DFT results

Experiment gives Bi2O3 (β, tetragonal, P-421c) a band gap of 2.58 eV. α-Bi2O3 (space group P21/c) was studied in DFT (PBEsol), where its calculated min. direct gap equals 2.39 eV. Within HSEsol, ZnCr2O4 (space group Fd-3m) is found to have a calculated min. direct gap of 4.47 eV. Within PBE0, Ba6Al4(B6O13)(B6O14)(BO3)2 (space group P-1) (on the r2SCAN structure) is found to have a calculated min. direct gap of 7.04 eV. Within PBE0, monoclinic YCd4O(BO3)3 (space group Cm) (geometry: r2SCAN) is found to have a calculated min. direct gap of 4.63 eV. In the lab, AgBiP2Se6 (R-3) shows a smallest direct gap of 1.67 eV (at 20 K, by thermoreflectance, on a thin flake). rhombohedral AgBiP2Se6 (space group R-3) (structure relaxed with r2SCAN+rVV10) was studied in evGW0, where its calculated min. direct gap equals 2.35 eV. trigonal Ba3NiTa2O9 (space group P-3m1) was studied in PBE0, where its calculated min. direct gap equals 5.91 eV. cotunnite-type ThS2 was studied in B3LYP, where its calculated min. direct gap equals 2.61 eV. Experimentally, B4C (R-3m) has a band gap of 2.0 eV (icosahedral). rhombohedral B4C (geometry: r2SCAN) was studied in CAM-B3LYP, where its calculated min. direct gap equals 5.52 eV. When BeAl2O4 (Pnma) is measured, the band gap is 9.0 eV (chrysoberyl, single crystal). olivine-type BeAl2O4 was studied in vdW-DF2, where its calculated min. direct gap equals 6.03 eV. Within HSEsol, zircon-type BiVO4 is found to have a calculated min. direct gap of 3.72 eV. Within HSEsol, orthorhombic YAlO3 is found to have a calculated min. direct gap of 7.44 eV. Within vdW-DF3-opt2, Cs2AgSbCl6 double perovskite (space group Fm-3m) is found to have a calculated min. direct gap of 2.31 eV. CdI2-type MgI2 (space group P-3m1) was studied in OFR2, where its calculated min. direct gap equals 4.21 eV. argyrodite-type Ag7AsS6 was studied in DFT (PBEsol), where its calculated min. direct gap equals 0.42 eV. As measured, YPO4 (I41/amd) has an optical gap of 8.55 eV (powder, 7 K, exciton peak in VUV luminescence excitation spectrum). Within PBE0, xenotime YPO4 (space group I4_1/amd) is found to have a calculated min. direct gap of 8.82 eV. monoclinic P2Se5 (space group P2_1/c) (structure relaxed with r2SCAN+rVV10) was studied in HSE06 with spin-orbit coupling, where its calculated min. direct gap equals 1.97 eV.